platinum (Fm-3m, No. 225), at 8 GPa
functional: MEAM (force field)
volume: 14.6 Å³ per atom
measured: Pt (Fm-3m) at ambient pressure: volume = 15.08 Å³/atom (diffraction)

Mg<sub>6</sub>PAs<sub>3</sub> (R-3m, No. 166)
functional: LDA
volume: 22.7 Å³ per atom

InTlSSe (P4/mmm, No. 123), at 0.5 GPa
functional: PBEsol
volume: 24.3 Å³ per atom

ScY3O6 (P-3m1)
functional: MACE-MPA-0 (machine-learned potential)
volume: 15.0 Å³ per atom

FeCoPt (C2/m), +1% biaxial strain in the (100) plane
functional: LDA
volume: 12.3 Å³ per atom

WSSe (P-3m1, No. 164)
functional: optB88-vdW
volume: 20.0 Å³ per atom

NbTi3O8 (Pmm2)
functional: r2SCAN
volume: 17.5 Å³ per atom

OsMg<sub>2</sub>H<sub>6</sub> (Fm-3m, No. 225), +3% isotropic strain within the (111) plane
functional: PET-OMat-S (machine-learned potential)
volume: 8.6 Å³ per atom